When Ba<sub>3</sub>Mn<sub>2</sub>O<sub>9</sub>Sc (#164) is calculated with TM, the net magnetic moment is 0.00 μB/atom.

We ran TASK on CaFeGe<sub>2</sub>Rh (#119) and found that its net magnetic moment is 0.53 μB/atom.

We ran PBEsol+SOC on PSeU (#129) (under uniaxial strain of +2.4% in the [001] direction, other dimensions fixed) and found that its net magnetic moment is 0.55 μB/atom. Experimentally, unstrained PSeU (I4/mmm) has a saturation moment per atom of 0.3433 μB (5 K, spontaneous moment from easy-axis magnetisation).

When MgMnSi (#129) is calculated with DFT-LDA, the net magnetic moment is 0.61 μB/atom.

When Se<sub>8</sub>Sn<sub>3</sub>V (#164) (-2.25% biaxial strain in (0001), no Poisson relaxation) is calculated with DFT-LDA, the net magnetic moment is 0.10 μB/atom.

We ran vdW-DF-cx on Au<sub>5</sub>Mo (#189) and found that its net magnetic moment is 0.15 μB/atom.

We ran TASK on F<sub>6</sub>MgV (#225) and found that its net magnetic moment is 0.12 μB/atom.

When Ir3Co4 (Imm2) is calculated with r2SCAN meta-GGA (remark: not the ground state), the net magnetic moment is 1.18 μB/atom.

When S<sub>3</sub>Se<sub>5</sub>VZr<sub>3</sub> (#156) is calculated with HSE06+D3(BJ), the net magnetic moment is 0.09 μB/atom.

We ran r2SCAN meta-GGA on UNiGa (P-62m) and found that its net magnetic moment is 0.73 μB/atom. In the lab, UNiGa (P-62m) shows a saturation moment per atom of 0.433 μB (single crystal, along c).

When CrFe<sub>3</sub> (#194) is calculated with v2-sregTM (remark: doubtful), the net magnetic moment is 0.30 μB/atom.

We ran DFT (PBEsol) on CdMnNbO<sub>6</sub>Zn (#1) (alternating spin-up and spin-down (010) planes) and found that its net magnetic moment is 0.00 μB/atom.